Calculated properties

[HSE06] CsSn3BiSb2 (Pnma): atomic volume = 39 Å^3/atom
[r2SCAN] LiPd2Al4 (R3m): atomic volume = 15 Å^3/atom
[r2SCAN] AgBS2 (I-42d): atomic volume = 16 Å^3/atom
[r2SCAN] Mg2CdTe3 (P42/mmc): atomic volume = 43 Å^3/atom
[r2SCAN] zinc orthosilicate (Pmn21): atomic volume = 12 Å^3/atom; vs experimental value: Zn2SiO4 (R-3): volume = 12.42 Å³/atom (diffraction)
[r2SCAN] Sc3BeB3S (P3m1): atomic volume = 13 Å^3/atom
[r2SCAN+rVV10] Y4SbTe3 (Pm-3m): atomic volume = 29 Å^3/atom
[r2SCAN+rVV10] NaB7PO2N7F2 (P-1): atomic volume = 12 Å^3/atom
[r2SCAN] LiCd3 (Pm-3m): atomic volume = 20 Å^3/atom
[r2SCAN] CaFe2Co2 (I4/mmm): atomic volume = 15 Å^3/atom
[r2SCAN] KNaLiP7 (Pbca): atomic volume = 27 Å^3/atom
[r2SCAN] LiLaAl4Si4 (P-3m1): atomic volume = 20 Å^3/atom
[r2SCAN] MnGeP2 (I-42d): atomic volume = 21 Å^3/atom
[r2SCAN] HfTi3Ir4GeSb3 (P-42m): atomic volume = 19 Å^3/atom
[r2SCAN] PdAu3H (P4/nmm): atomic volume = 14 Å^3/atom
[r2SCAN] Na2MgZnP2 (Pna21): atomic volume = 19 Å^3/atom
[r2SCANh] sillenite bismuth silicon oxide: atomic volume = 16 Å^3/atom; vs experimental value: volume = 15.63 Å³/atom (diffraction)
[PBEsol] Mg2NiAl3 (P63/mmc): atomic volume = 16 Å^3/atom
[PBEsol] CaIr4B4 (P42/n): atomic volume = 13 Å^3/atom
[r2SCAN] WB6O12 (R-3): atomic volume = 11 Å^3/atom
[B3LYP] Li2MgAlBTe5 (C2221): atomic volume = 29 Å^3/atom
[r2SCANh] NaBi2CuTe4 (R3m): atomic volume = 31 Å^3/atom
[r2SCAN] BaYInWO6 (R3m): atomic volume = 15 Å^3/atom
[r2SCAN] La2Bi2Ti2O3 (I4/mmm): atomic volume = 20 Å^3/atom
[r2SCAN] W5B4C3 (P-6m2): atomic volume = 10 Å^3/atom
[r2SCAN+U] calcium metaniobate (C2/m): atomic volume = 14 Å^3/atom; vs experimental value: CaNb2O6 (Pbcn): volume = 12.41 Å³/atom (diffraction)
[r2SCAN+rVV10] Ga5Se8 (F-43m): atomic volume = 22 Å^3/atom
[r2SCAN+rVV10] InSiPS (Cmc21): atomic volume = 23 Å^3/atom
[r2SCAN] Ge2Nb2N5 (P63/mmc): atomic volume = 12 Å^3/atom
[r2SCAN] CuBeAlO3 (P3m1): atomic volume = 9 Å^3/atom
[r2SCAN] Ti2AlGe3 (Amm2): atomic volume = 16 Å^3/atom
[r2SCAN] Gd3YO6 (Ia-3): atomic volume = 16 Å^3/atom